{"compound": "Al3Ni9C", "space_group": "P4/mmm", "system": "-2.4% biaxial strain in the (001) plane", "method": "DFT (PBE)", "remark": "doubtful: the average over energy may be far from the value at the Fermi level itself, and can even change the other way", "DOS within ~0.4 eV of EF [states/eV per atom]": 0.647}
{"compound": "VZr3C4", "space_group": "Pm-3m", "system": "-2% biaxial strain in the (110) plane", "method": "r2SCAN meta-GGA", "mean atomic volume [A^3/atom]": 11.8}
{"compound": "AgYTe2", "space_group": "P-421m", "method": "PBE0@PBE", "calculated minimum direct band gap [eV]": 2.331}
{"compound": "TiZrSn2O6", "space_group": "Pmm2", "method": "SevenNet-l3i5 (machine-learned potential)", "enthalpy of formation [eV/atom]": -2.31}
{"compound": "RbCl", "space_group": "Pm-3m", "system": "+0.5% biaxial strain in the (110) plane", "method": "DFT (PBEsol)", "mean atomic volume [A^3/atom]": 29.6, "measured": "unstrained RbCl (Fm-3m): volume 35.60 Å³/atom (diffraction)"}
{"compound": "tetragonal TiSrO3", "system": "+1.5% shear strain between [110] and [001]", "method": "DFT (PBEsol)", "calculated minimum direct band gap [eV]": 1.912, "measured": "unstrained TiSrO3 (perovskite, I4/mcm): band gap 3.26 eV (single crystal, 3 K, optical absorption)"}
{"compound": "ScCrO3", "space_group": "R3c", "method": "DFT (PBE)", "crystal density [g/cm³]": 4.476, "average nearest-neighbor distance ⟨dNN⟩ [Å]": 2.005, "a-axis length [Å]": 5.191, "lattice parameter c [Å]": 13.83, "mean bond length between the Sc site and its 6 nearest neighbours [Å]": 2.131}
{"compound": "ZnSiO3", "space_group": "Imm2", "system": "+2.4% uniaxial strain along [100]", "method": "rigid-ion Morse (force field)", "elastic strain energy [meV per atom]": 4.300, "uniaxial stress σ (positive in tension) [GPa]": 6.147}
{"compound": "ordered WS0.75Te1.25", "space_group": "P3m1", "method": "HSE06 hybrid DFT", "calculated minimum direct band gap [eV]": 0.730}
{"compound": "ZnCu6Ge", "space_group": "P-6m2", "system": "+2% uniaxial strain along [0001], other dimensions held", "method": "DFT (PBEsol)", "calculated band gap [eV]": 0.00}
{"compound": "Li3Na", "space_group": "Fm-3m", "method": "DFT-LDA", "compression modulus [GPa]": 12}
{"compound": "HfSnO4", "space_group": "Pmn21", "method": "HSE06@PBE", "calculated band gap [eV]": 3.75}